Computed values

* Cu2SiS3 in Imm2, no. 44, -2.25% equibiaxial strain in (010), other strain components zero: DD-PBE0 calculated smallest direct gap 1.270 eV; vs measured: unstrained Cu2SiS3 (Cc): band gap = 2.56 eV (powder)
* NaH2I in P21/m: r²SCAN+D3(BJ) calculated smallest direct gap 5.280 eV
* Be3ZnSe4 in P-43m, +1.5% biaxial strain in the (110) plane: LDA+SOC calculated smallest direct gap 2.390 eV
* B6NP5 in P3m1, no. 156: r²SCAN-L calculated smallest direct gap 0.946 eV
* WMo2Se2Te4 in P3m1, -1% biaxial strain in the (0001) plane: SCAN+rVV10 calculated smallest direct gap 0.746 eV
* CdGe2I6 in C2/m, no. 12: rVV10 calculated smallest direct gap 2.221 eV
* AcCsTeSe in R3m, no. 160, [11-20] axis strained uniaxially by -0.5%: HISS calculated smallest direct gap 3.272 eV
* YBa2O3F in P4/nmm, no. 129: HSE06 calculated smallest direct gap 4.941 eV, hole mass (harmonic mean over directions) 1.141 m_e
* Pb5S2Se2Te in R3m, no. 160, [0001] axis strained uniaxially by -1%: r²SCAN+rVV10 calculated smallest direct gap 0.623 eV
* SiGe in P-6m2, no. 187, under +2.4% shear between [0001] and [11-20]: HSE06 calculated smallest direct gap 1.238 eV, energy relative to the unstrained cell 2.048 meV/atom, shear stress 1.279 GPa
* GaAlZn2Ag2S6 in P1, no. 1: HSE06 calculated smallest direct gap 2.194 eV
* GaBP2 in Pmc21: r2SCAN calculated smallest direct gap 0.800 eV
* InCl in Cmcm, +1.5% biaxial strain in the (001) plane, other dimensions held: LDA calculated smallest direct gap 0.883 eV
* PtZr3S3Se5 in P3m1, no. 156: vdW-DF2 calculated smallest direct gap 0.630 eV
* delafossite silver aluminate in R-3m, no. 166, [1-100] axis strained uniaxially by -2.25%: r2SCAN calculated smallest direct gap 3.297 eV
* Zn3CdSe2Te2 in Pm, no. 6: DD-r²SCANH calculated smallest direct gap 1.800 eV
* La3O4I in P4/mmm, no. 123: HSE06 calculated smallest direct gap 4.038 eV
* zinc oxide, -1.5% (10-10) biaxial strain: HSE06 calculated smallest direct gap 2.517 eV; vs measured: unstrained ZnO (wurtzite, P63mc): band gap = 3.37 eV
* AlGaAs2 in C2/m, no. 12: HSE06 calculated smallest direct gap 1.115 eV
* ThCa2S4 in Cmmm, no. 65, [001] axis strained uniaxially by -4.5%: r²SCAN+D3(BJ)-ATM calculated smallest direct gap 2.873 eV
* Cd2MgS3 in I-4m2, no. 119, +1.5% axial strain along [001] at fixed cross-section: PBEsol calculated smallest direct gap 1.588 eV
* Ag3PS4 in Pmn21, -1% biaxial strain in the (100) plane: evGW0@r²SCAN calculated smallest direct gap 2.310 eV; vs measured: unstrained Ag3PS4 (Pmn21): band gap = 2.43 eV (powder, diffuse reflectance)
* sulfur mononitride in P21/c, no. 14, at 1.5 GPa: M06-SX (remark: doubtful: a label or description may not fit the structure that was computed) calculated smallest direct gap 3.797 eV
* AuKTe2 in P4/mbm, no. 127: M08-SO calculated smallest direct gap 3.398 eV